{"compound": "TeO₂", "space_group": "Pmc2₁, no. 26", "observed": "TeO2 (P41212): volume = 14.66 Å³/atom (diffraction)", "method": "PET-OMat-S+D3(BJ) (machine-learned potential)", "volume per atom [Å^3/atom]": 15.3}
{"compound": "In₂GaAsSb₂", "space_group": "P3m1, no. 156", "system": "+2% strain applied along the [11̄00] axis", "method": "DFT (PBE)", "volume per atom [Å^3/atom]": 32.4}
{"compound": "BaB₂S₄", "space_group": "Cc, no. 9", "system": "ε_biax = +1.2% in the (100) plane", "observed": "unstrained BaB2S4 (Cc): volume = 20.99 Å³/atom (diffraction)", "method": "MACE-MPA-0 (machine-learned potential)", "volume per atom [Å^3/atom]": 22.8}
{"compound": "moncheite (PtTe₂)", "observed": "volume = 24.43 Å³/atom (diffraction)", "method": "DFT-LDA", "volume per atom [Å^3/atom]": 23.7}
{"compound": "LuCu₆Al₆", "space_group": "Immm, no. 71", "system": "ε_biax = -1.6% in the (001) plane", "method": "PET-OMat-S (machine-learned potential)", "volume per atom [Å^3/atom]": 14.1}
{"compound": "Co₃PtNi₃", "space_group": "R3m, no. 160", "system": "-1% strain applied along the [0001] axis", "method": "PET-OMat-S (machine-learned potential)", "volume per atom [Å^3/atom]": 11.7}
{"compound": "VWS3Se", "space_group": "P3m1", "method": "PBE+D3(BJ)", "volume per atom [Å^3/atom]": 17.6}
{"compound": "Co3S4", "space_group": "Fd-3m", "system": "-2% biaxial strain in the (001) plane", "observed": "unstrained Co3S4 (Fd-3m): volume = 14.84 Å³/atom (diffraction)", "method": "DFT (PBEsol)", "volume per atom [Å^3/atom]": 13.6}
{"compound": "Ni₂InGaO₅", "space_group": "P6₃/mmc, no. 194", "method": "PBE+U", "volume per atom [Å^3/atom]": 11.9}
{"compound": "ZrN", "space_group": "P6₃/mmc, no. 194", "system": "+1% strain applied along the [0001] axis", "observed": "unstrained ZrN (Fm-3m): volume = 11.99 Å³/atom (diffraction)", "method": "r2SCAN meta-GGA", "volume per atom [Å^3/atom]": 12.1}
{"compound": "Ba3LaMn2O8", "space_group": "Amm2", "method": "PBE+U", "volume per atom [Å^3/atom]": 14.9}
{"compound": "Ca₃WO₆", "space_group": "R3̄, no. 148", "system": "under 8 GPa", "observed": "Ca3WO6 (P21/c) at ambient pressure: volume = 12.91 Å³/atom (diffraction)", "method": "SevenNet-l3i5 (machine-learned potential)", "volume per atom [Å^3/atom]": 13.5}